DFT results

Within PBEsol, Be/Si co-substituted wurtzite GaN with cation-site fractions of 12.5% Be and 12.5% Si (zero stress, one Ga36Be6Si6N48 special quasirandom structure (SQS)) (remark: not checked against measurements) is found to have an a-axis length of 3.109 Å and a cell length c of 5.067 Å.
Within r2SCAN, LuRh3B2 (lutetium rhodium boride) (P6/mmm) is found to have a unit cell dimension a of 5.355 Å and a cell length c of 3.107 Å.
RuSn2 intermetallic (I4/mcm) was studied in r2SCAN, where its unit cell dimension a equals 6.382 Å and its cell length c equals 5.767 Å. Experimentally, it has a = 6.389, c = 5.693 Å (diffraction).
Within PBEsol, dizirconium silicide (I4/mcm) is found to have a unit cell dimension a of 6.5533 Å and a cell length c of 5.2675 Å. As measured, Zr2Si (I4/mcm) has a = 6.612 Å (tetragonal).
rock salt ZnO with uncompensated vacancies on 4.17% of the O sites (Zn48O46 cell at its equilibrium lattice parameters) was studied in PBEsol (remark: not checked against measurements), where its a-axis length equals 4.259 Å.
Within r2SCAN+rVV10, lutetium-doped wurtzite Al0.67Sc0.33N (2.08% of cation sites) (zero stress, one Al31Sc16LuN48 special quasirandom structure (SQS)) (remark: not checked against measurements) is found to have an a-axis length of 3.275 Å and a cell length c of 4.998 Å.
Within r2SCAN, layered hexagonal (held flat) Al0.75Sc0.25N with Si on 12.5% of the cation sites and compensating vacancies on 4.17% of the cation sites (stress-free, one quasi-random Al28Sc12Si6N48 cell) (remark: not checked against measurements) is found to have an a-axis length of 3.381 Å and a cell length c of 4.265 Å.
TiO2 in the anatase structure ((100) film at -0.5% biaxial strain, space group Imma, the ideal anatase cell's axes) was studied in PBEsol (remark: not checked against measurements), where its unit-cell dimension a equals 3.786 Å, its b-axis lattice constant equals 3.751 Å, its unit-cell dimension c equals 9.505 Å and its formula unit volume V_fu equals 33.74 Å^3.
perovskite SrTiO3 with 4 Ca for Sr in 8 formula units (one quasi-random cell, (001) film clamped to the lattice of SrRuO3, space group Pm, pseudocubic axes a ≤ b) was studied in r2SCAN+rVV10 (remark: not checked against measurements; for one orientation of the dopants), where its unit-cell dimension a equals 3.910 Å, its b-axis lattice constant equals 3.910 Å, its unit-cell dimension c equals 3.817 Å and its formula unit volume V_fu equals 58.35 Å^3.
Within HSE06, yttrium-doped wurtzite GaN (16.7% of cation sites) (zero stress, one Ga40Y8N48 special quasirandom structure (SQS)) (remark: not checked against measurements) is found to have an a-axis length of 3.292 Å and a cell length c of 5.249 Å.
AlN with 16.7% cation-site Gd doping in the layered-hexagonal (h-BN-type) phase, layers held planar (pinned to the wurtzite polymorph's (0001) surface mesh, biaxial in-plane strain of -3%, cation disorder from a single Al40Gd8N48 SQS) was studied in r2SCAN+rVV10 (remark: not checked against measurements), where its a-axis length equals 3.131 Å and its cell length c equals 5.745 Å.
Within HSE06, wurtzite Al0.75Sc0.25N with Ca on 4.17% of the cation sites and O on 4.17% of the anion sites (zero stress, one Al34Sc12Ca2N46O2 special quasirandom structure (SQS)) (remark: not checked against measurements) is found to have an a-axis length of 3.248 Å and a cell length c of 5.008 Å.
Within PBEsol, TaPd2 (Immm) is found to have a unit cell dimension a of 2.848 Å, a b lattice parameter of 3.8399 Å and a cell length c of 8.3801 Å. In experiments on TaPd2 (Immm), a = 2.896, b = 3.79, c = 8.397 Å (diffraction, on the paper's own axes).
Within r2SCAN, AlN with 8.33% cation-site La doping in the layered-hexagonal (h-BN-type) phase, layers held planar (pinned to the wurtzite polymorph's (0001) surface mesh, biaxial in-plane strain of +3%, cation disorder from a single Al44La4N48 SQS) (remark: not checked against measurements) is found to have an a-axis length of 3.279 Å and a cell length c of 4.507 Å.
Within r2SCAN+rVV10, polar orthorhombic (Pca21) ZrO2 with Ti on 6.25% of the cation sites ((111) film at -2% biaxial strain, one quasi-random Zr30Ti2O64 cell) (remark: not checked against measurements) is found to have an a-axis length of 5.214 Å, a b lattice parameter of 5.003 Å and a cell length c of 5.031 Å.
GaN with 16.7% cation-site B doping in the layered-hexagonal (h-BN-type) phase, layers held planar (pinned to the wurtzite polymorph's (0001) surface mesh, biaxial in-plane strain of 0%, cation disorder from a single Ga40B8N48 SQS) was studied in LDA (remark: not checked against measurements), where its a-axis length equals 3.049 Å and its cell length c equals 5.279 Å.